formula  space group  case  experiment  theory  remark  result
copper metavanadate (CuV$_{2}$O$_{6}$)  P$\bar{1}$  -  ordered moment 0.7 μB (triclinic, for Cu, 0 K, powder neutron diffraction with NMR extrapolation)  r2SCAN+U  the magnetic order is undecided  largest atomic magnetic moment 0.65 μ_B; spontaneous magnetization 0.00 T; min(E$_{non}$-FM) − E$_{FM}$ 0.0 meV per magnetic atom
Y$_{3}$Te$_{4}$F  C2/m  -  -  r2SCAN+rVV10  -  computed lowest direct bandgap 1.09 eV
SrMg2Pd  Cmcm  (041) surface  -  r2SCAN+rVV10  -  specific surface energy 0.80 J/m2
H2N–Si(NH)–Si–H dimers at −1% strain  -  -  -  GGA-PBE  -  combined strain and steric hindrance energy 1.09 eV per dimer; electron removal energy 3.21 eV
H$_{3}$C–Si–Si(O)(O)–OH surface dimer  -  -  -  VASP (PBE, half hole)  -  O 1s core-level shift 0.89 eV; Si 2p chemical shift for the left atom 0.56 eV; Si 2p chemical shift for the right-hand atom 2.96 eV
antiperovskite Fe$_{3}$SnC  -  -  -  r²SCAN  -  formation enthalpy 0.17 eV per atom
400 °C-annealed InAs with a GaAs content of 47% and beryllium doping of 10^18.8 cm⁻³ (growth conditions: 900 °C, anion share 0.55, 10^−1 bar hydrogen)  -  -  -  HSE (33% exact exchange) defect energies in mass action  -  decimal logarithm of the hole number density per cubic centimetre 18.80; log10 of the compensating charge concentration in cm⁻³ 14.41; log₁₀ of the solubility C$_{sol}$ in cm⁻³ 19.55; supersaturation Δμ -0.348 eV
CaP2O4F4  C2/c  -  -  r²SCAN  -  theoretical density 2.55 g/cm³; energy relative to competing phases -36 meV per atom; cohesive energy 5.09 eV per atom
Si(BO$_{3}$)Cl  Cc  orbitals: B Cl O Si  -  r2SCAN+rVV10  -  Cl p-orbital character of the CBM in the freestanding monolayer 2 %; O s contribution to the monolayer conduction band minimum 10 %; O p-orbital character of the CBM in the freestanding monolayer 1 %; Si s contribution to the monolayer conduction band minimum 17 %; Si p-orbital character of the CBM in the freestanding monolayer 0.0 %
Nd$_{3}$CuAl$_{5}$  Pmma  -  -  r²SCAN  -  theoretical density 5.16 g/cm³; energy relative to competing phases 31 meV per atom; N(E$_{F}$) 0.47 per eV per atom
La$_{2}$MgPd$_{2}$  P4/mbm  (310)-oriented surface  -  r²SCAN  -  specific surface energy 0.97 J/m2
titanium diphosphide (TiP$_{2}$)  Pnma  (210)-oriented surface  -  r²SCAN  -  specific surface energy 1.10 J/m2
Mo$_{2}$SeCl$_{2}$  Cmcm  -  -  r2SCAN+rVV10  -  formation enthalpy -0.94 eV per atom
CaZnOSe  P6$_{3}$mc  -  -  r²SCAN  -  weighted surface energy of the Wulff shape 0.66 J/m2; Wulff shape flatness 1; 5 nm particle formation energy -1.895 eV per atom
CsCeO$_{2}$F  P4/mmm  -  -  r2SCAN+rVV10  -  self-trapping energy E$_{ST}$ of a hole 0.34 eV; self-trapped hole level depth 1.25 eV
CaAuPb  P$\bar{6}$m2  -  -  r²SCAN  -  computed bandgap energy 0.00 eV